| Compound | Space group | System | observed | Method | Remark | Result |
|---|---|---|---|---|---|---|
| magnesium sulfate | Cmcm, #63 | under 7.5 GPa pressure | MgSO4 (orthorhombic, Cmcm) at ambient pressure: refractive index 1.56 (at 589 nm, single value) | HSE06+BSE | - | binding energy of the lowest direct exciton 1.233 eV; refractive index at 589 nm with excitons 1.677 |
| Ti4Ru3Ag | Pmmm | on the lattice of Ti4Ru3Cu | - | hybrid DFT (HSE06) | - | density of states within about 0.2 eV of the Fermi level 0.493 states/eV per atom |
| Ge2C | I-4m2 | - | - | hybrid DFT (HSE06) | doubtful | calculated smallest direct gap 0.393 eV |
| RbNbSe3 | Cmc21, #36 | (001) plane strained biaxially by +2%, remaining dimensions unchanged | - | hybrid DFT (HSE06) | - | calculated band gap 0.59 eV |
| SrInGe | C2/m, #12 | - | - | DFT-PBEsol | - | formation energy -0.51 eV/atom |
| ordered Si0.5Ge0.125Sn0.375 | Pmm2, #25 | under 2 GPa pressure | - | SCAN+rVV10 | - | calculated band gap 0.00 eV |
| TaNbCSn | P-3m1, #164 | - | - | r2SCAN+SOC | - | volume 15.8 Å³/atom |
| Li2PbBr4 | C2/m, #12 | - | - | AM05 | - | hole mass (harmonic mean over directions) 1.054 m_e |
| GeSi5C5Sn | P3m1, #156 | (0001) plane strained biaxially by +1.6%, remaining dimensions unchanged | - | SCAN | - | density of states within about 0.4 eV of the Fermi level 0.097 states/eV per atom |
| ordered Mg0.75Cd0.25O | P4/nmm, #129 | - | - | DD-RSH-CAM | - | calculated band gap 4.20 eV |
| niobium | - | -1.5% [001] uniaxial strain | - | HSE03+SOC | - | density of states within about 0.2 eV of the Fermi level 1.339 states/eV per atom; mean Fermi velocity 6.267 10⁵ m/s |
| GaAl2BAs4 | R3m, #160 | - | - | DFT (r2SCAN) | - | lattice constant a 3.870 Å; lattice constant c 38.15 Å; density 4.372 g/cm³; mean distance to the nearest neighbour 2.309 Å |
| zinc silicon nitride | R-3m, #166 | -0.5% [11-20] uniaxial strain | - | hybrid DFT (HSE06) | - | calculated band gap 3.72 eV |
| Cs2TlVSe4 | I-42m, #121 | - | - | mBEEF | - | mean electron effective mass 1.73 m_e |
| ordered InP0.5Sb0.5 | P3m1, #156 | - | - | DFT-PBEsol | - | volume 29.8 Å³/atom |
| ordered PbGeP0.5As1.5 | C2, #5 | - | - | DFT (r2SCAN) | without LO-TO splitting | highest zone-center phonon frequency 364 cm-1 |
| InAl2GaP2Sb2 | Pm | - | - | DFT (r2SCAN) | - | calculated band gap 0.50 eV |
| barium titanate | P21/m, #11 | - | BaTiO3 (P4mm): formation enthalpy -397.6 kcal/mol (298 K) | DFT-PBEsol | - | formation energy -3.15 eV/atom |
| GaS2 | P1, #1 | - | - | DFT (r2SCAN) | doubtful | lattice constant b 6.079 Å |
| LiBaAlSb2 | I-4m2 | - | - | hybrid DFT (HSE06) | - | calculated band gap 0.84 eV |
| beryllium telluride | P-3m1, #164 | - | BeTe (F-43m): highest zone-centre phonon 461 cm⁻¹ (film, Raman scattering) | rev-vdW-DF2 | without LO-TO splitting | highest zone-center phonon frequency 469 cm-1 |
| Sr2GaTaO6 | I4/m | - | - | hybrid DFT (HSE06) | - | calculated smallest direct gap 5.694 eV |
| TiMo3S6Te2 | P3m1, #156 | - | - | PET-OMat-S (machine-learned potential) | doubtful: it includes the strain energy of another functional's geometry | formation energy -0.75 eV/atom |
| Ba2Sb2O7 | C2/m, #12 | - | - | DFT (LDA) | - | volume 19.4 Å³/atom |